Simulation summary

crystal, space group, method, remark, result, measured
NaMnF4, "C2/m, no. 12", r2SCAN+U+rVV10, the magnetic order is undecided, maximum local magnetic moment 3.25 μB; μ0M 0.61 T; energy of the lowest non-ferromagnetic order relative to the ferromagnetic state 0.0 meV per magnetic atom, "NaMnF4 (P21/c): ordered moment 3.52 μB (for Mn, 4 K, neutron powder diffraction)"
LiMn2CuP2, P-4m2, HSE06, -, maximum local magnetic moment 4.14 μB; μ0M 0.00 T, -
La3FeO, "Pm-3m, no. 221", r2SCAN, -, maximum local magnetic moment 3.28 μB; μ0M 0.00 T; magnitude of the spin polarization at the Fermi level 0.0 %; energy of the lowest non-ferromagnetic order relative to the ferromagnetic state -146.4 meV per magnetic atom, -
Li2Mg4NiMnO8, "I4/mmm, no. 139", r2SCAN+rVV10, -, maximum local magnetic moment 2.67 μB; μ0M 0.42 T; energy of the lowest non-ferromagnetic order relative to the ferromagnetic state 37 meV per magnetic atom, -
SrRuO3, Pnma, PBE, -, maximum local magnetic moment 1.09 μB; μ0M 0.37 T; magnitude of the spin polarization at the Fermi level 78 %; energy of the lowest non-ferromagnetic order relative to the ferromagnetic state 16 meV per magnetic atom, "ordered moment 1.4 μB (for Ru, neutron powder diffraction), saturation magnetisation 0.25 T (orthorhombic, 0 K)"
MgZn2-type UNi2, -, PBE, -, maximum local magnetic moment 1.28 μB; μ0M 0.40 T; magnitude of the spin polarization at the Fermi level 39 %; energy of the lowest non-ferromagnetic order relative to the ferromagnetic state 20 meV per magnetic atom, "saturation moment per atom 0.0433 μB (Laves phase, 5 K, from approach to saturation fit)"
PrNiTeO6, P-31c, r2SCAN, 4f moments left out; the magnetic order is undecided, maximum local magnetic moment 0.85 μB; μ0M 0.00 T; energy of the lowest non-ferromagnetic order relative to the ferromagnetic state 0.0 meV per magnetic atom, -
Cs2HgMnCl6, Fm-3m, r2SCAN, -, maximum local magnetic moment 4.37 μB; μ0M 0.00 T; energy of the lowest non-ferromagnetic order relative to the ferromagnetic state -36 meV per magnetic atom, -
Mn2SnSe4, "Cmmm, no. 65", r2SCAN, -, maximum local magnetic moment 4.38 μB; μ0M 0.00 T; energy of the lowest non-ferromagnetic order relative to the ferromagnetic state -68 meV per magnetic atom, -
Sr3LaCo3O9, "P-6m2, no. 187", r2SCAN+U, -, maximum local magnetic moment 2.91 μB; μ0M 0.00 T; energy of the lowest non-ferromagnetic order relative to the ferromagnetic state -9 meV per magnetic atom, -
Ba3NiO5, "I4/mcm, no. 140", r2SCAN+U, -, maximum local magnetic moment 1.92 μB; μ0M 0.30 T; magnitude of the spin polarization at the Fermi level 100 %; energy of the lowest non-ferromagnetic order relative to the ferromagnetic state 23 meV per magnetic atom, -
Mn2ZnPo4, "Fd-3m, no. 227", r2SCAN, -, maximum local magnetic moment 4.23 μB; μ0M 0.44 T; magnitude of the spin polarization at the Fermi level 94 %; energy of the lowest non-ferromagnetic order relative to the ferromagnetic state 99 meV per magnetic atom, -
Co3Se2, "C2, no. 5", r2SCAN, the magnetic order is undecided, maximum local magnetic moment 1.78 μB; μ0M 0.31 T; magnitude of the spin polarization at the Fermi level 38 %; energy of the lowest non-ferromagnetic order relative to the ferromagnetic state -34.3 meV per magnetic atom, -
NaNi3GaO5, "P2/m, no. 10", r2SCAN, -, maximum local magnetic moment 1.61 μB; μ0M 0.00 T; energy of the lowest non-ferromagnetic order relative to the ferromagnetic state -107 meV per magnetic atom, -
CdFeO3, "Cm, no. 8", r2SCAN, -, maximum local magnetic moment 3.53 μB; μ0M 0.00 T; energy of the lowest non-ferromagnetic order relative to the ferromagnetic state -6.4 meV per magnetic atom, -
Ac2NiCoO6, R-3, PBE+U, -, maximum local magnetic moment 1.64 μB; μ0M 0.28 T; energy of the lowest non-ferromagnetic order relative to the ferromagnetic state 35 meV per magnetic atom, -
EuHfP2, "R-3m, no. 166", r2SCAN, -, maximum local magnetic moment 6.63 μB; μ0M 0.00 T; magnitude of the spin polarization at the Fermi level 0.0 %; energy of the lowest non-ferromagnetic order relative to the ferromagnetic state -7 meV per magnetic atom, -
Rb2Ni5Se5, "Pmmm, no. 47", r2SCAN, -, maximum local magnetic moment 0.46 μB; μ0M 0.00 T; magnitude of the spin polarization at the Fermi level 0.0 %; energy of the lowest non-ferromagnetic order relative to the ferromagnetic state -16 meV per magnetic atom, -
PtVO4, "I41md, no. 109", r2SCAN+rVV10, -, maximum local magnetic moment 0.83 μB; μ0M 0.00 T; energy of the lowest non-ferromagnetic order relative to the ferromagnetic state -7 meV per magnetic atom, -
LiNiCoF5, C2/c, r2SCAN+U, -, maximum local magnetic moment 2.62 μB; μ0M 0.00 T; energy of the lowest non-ferromagnetic order relative to the ferromagnetic state -4 meV per magnetic atom, -
LaTl2, "Imma, no. 74", r2SCAN, -, maximum local magnetic moment 0.15 μB; μ0M 0.04 T; magnitude of the spin polarization at the Fermi level 15 %; energy of the lowest non-ferromagnetic order relative to the ferromagnetic state 12 meV per magnetic atom, -
Mn2Fe2B, "Pbcm, no. 57", r2SCAN, the magnetic order is undecided, maximum local magnetic moment 3.48 μB; μ0M 0.00 T; magnitude of the spin polarization at the Fermi level 0.0 %; energy of the lowest non-ferromagnetic order relative to the ferromagnetic state -13.4 meV per magnetic atom, -
Mn2ScO4H, "P2/c, no. 13", r2SCAN+rVV10, -, maximum local magnetic moment 3.84 μB; μ0M 0.00 T; energy of the lowest non-ferromagnetic order relative to the ferromagnetic state -186 meV per magnetic atom, -
CaVO2, R-3m, r2SCAN+U, -, maximum local magnetic moment 2.20 μB; μ0M 0.00 T; energy of the lowest non-ferromagnetic order relative to the ferromagnetic state -129 meV per magnetic atom, -
Mg5Mn2O8, "Immm, no. 71", r2SCAN+U, -, maximum local magnetic moment 4.20 μB; μ0M 0.00 T; energy of the lowest non-ferromagnetic order relative to the ferromagnetic state -8 meV per magnetic atom, -
In2CrWO6, R-3, r2SCAN, -, maximum local magnetic moment 2.37 μB; μ0M 0.00 T; magnitude of the spin polarization at the Fermi level 0.0 %; energy of the lowest non-ferromagnetic order relative to the ferromagnetic state -22 meV per magnetic atom, -
LuFe4P2, P42/mnm, r2SCAN, -, maximum local magnetic moment 2.65 μB; μ0M 1.26 T; magnitude of the spin polarization at the Fermi level 59 %; energy of the lowest non-ferromagnetic order relative to the ferromagnetic state 41.8 meV per magnetic atom, -
Mg2Cr(PO4)2, P21/c, r2SCAN+U, the magnetic order is undecided, maximum local magnetic moment 3.14 μB; μ0M 0.27 T; energy of the lowest non-ferromagnetic order relative to the ferromagnetic state 0.0 meV per magnetic atom, -
GdTi2B6, "Pmma, no. 51", PBE, -, maximum local magnetic moment 6.89 μB; μ0M 0.00 T; magnitude of the spin polarization at the Fermi level 0.0 %; energy of the lowest non-ferromagnetic order relative to the ferromagnetic state -3 meV per magnetic atom, -
Mn5Fe2S8, P-42m, r2SCAN, -, maximum local magnetic moment 4.13 μB; μ0M 0.55 T; energy of the lowest non-ferromagnetic order relative to the ferromagnetic state -293.8 meV per magnetic atom, -
Sr2CoO2Br2, I4/mmm, r2SCAN+rVV10, -, maximum local magnetic moment 2.40 μB; μ0M 0.00 T; energy of the lowest non-ferromagnetic order relative to the ferromagnetic state -115 meV per magnetic atom, -
KCuMnF6, "Pccm, no. 49", r2SCAN, -, maximum local magnetic moment 3.22 μB; μ0M 0.00 T; energy of the lowest non-ferromagnetic order relative to the ferromagnetic state -102 meV per magnetic atom, -